Simulation summary

CrI₂ (space group Cmc2₁) | DFT-HSE06 | largest on-site spin moment: 3.829 μB [experimental value: ordered moment = 2.95 μB (for Cr, 8 K, time-of-flight neutron powder diffraction)]
MnO₃Ti (space group R3c) | DFT-PBE | largest on-site spin moment: 4.514 μB [experimental value: ordered moment = 3.9 μB (for Mn, 2 K, neutron diffraction)]
Ni₂O₄Ti (space group Fd-3m) | mBJ | largest on-site spin moment: 1.755 μB
Br₃F₃V₂, atomically thin sheet | r2SCAN+rVV10 | largest on-site spin moment: 1.645 μB
NiO (space group Fm-3m) | PW91 (remark: not the ground state; doubtful) | largest on-site spin moment: 1.196 μB [experimental value: ordered moment = 2 μB (rock salt, for Ni)]
CdO₈W₂Zn (space group P2), vanadium-on-W substitution (6-fold site), 1 in every 4 substituted | AM05 | largest on-site spin moment: 0.109 μB
BrClNi (space group R3m), atomically thin sheet, 1-layer | DFT-r2SCAN | largest on-site spin moment: 1.535 μB
S₃SeSnZr (space group P3m1), point defect N_Se, 1 in every 4 substituted | r2SCAN+D3(BJ) (remark: doubtful) | largest on-site spin moment: 0.606 μB
HfO₈Ti₂V (space group Pm) | revTPSS | largest on-site spin moment: 0.906 μB
CrAlO2Cl2 (space group Pmm2) | rev-vdW-DF2 | largest on-site spin moment: 2.808 μB
LiC (space group Immm), B substituting for C, under -1.5% of biaxial strain in the (100) plane, 1 in 16 | mBJ | largest on-site spin moment: 0.613 μB
AlGaN₂ (space group P3m1), neutral point defect Hᵢ, periodic cell with 36 atoms | DFT (LDA) | largest on-site spin moment: 0.229 μB
HfO₄V (space group Pmn2₁) | PBEsol+U | largest on-site spin moment: 1.076 μB
CoNiPt (space group Imm2), (010) facet, thickness t = 5.4 Å | DFT-PBE | largest on-site spin moment: 2.037 μB
NiO8Cl2 (space group R-3), sheet, 2 layers | LDA+U | largest on-site spin moment: 1.704 μB
F₃LiMn (space group P6₃22) | SCAN (remark: not the ground state) | largest on-site spin moment: 4.639 μB
EuGaAl2As (space group P3m1), (11-20) surface, 6.3 Å film | DFT-PBEsol | largest on-site spin moment: 6.759 μB
O₂Si (space group P6₃22), neutral point defect V_Si, periodic cell with 36 atoms | DFT-PBE (remark: doubtful) | largest on-site spin moment: 0.767 μB
grattarolaite (Fe₃O₇P) | DFT-PBEsol (remark: not the ground state) | largest on-site spin moment: 4.045 μB [experimental value: ordered moment = 4.3 μB (rhombohedral, non-centrosymmetric, powder, for Fe)]
MnBi2Te4 (space group R-3m) | DFT (LDA) | largest on-site spin moment: 4.589 μB [experimental value: ordered moment = 4.04 μB (for Mn, 10 K, neutron powder diffraction)]
MnBi2Se2Te2 (space group R3m), sheet, 2 layers | r2SCAN+rVV10 | largest on-site spin moment: 4.384 μB
BrCl₂Fe₂I₅Mg₂, atomically thin sheet | DFT-PBEsol | largest on-site spin moment: 3.391 μB | alloy formation energy referenced to the corresponding MgFeClBr₃ and MgFeClI₃ sheets: -3.538 meV/atom
FeLaO₃ (space group Pm-3m) | HSEsol | largest on-site spin moment: 3.927 μB [experimental value: FeLaO3 (Pnma): ordered moment = 4.65 μB (for Fe, 43 K, neutron powder diffraction)]
H₂NiO₅S (space group C2/c) | DFT-PBE | largest on-site spin moment: 1.637 μB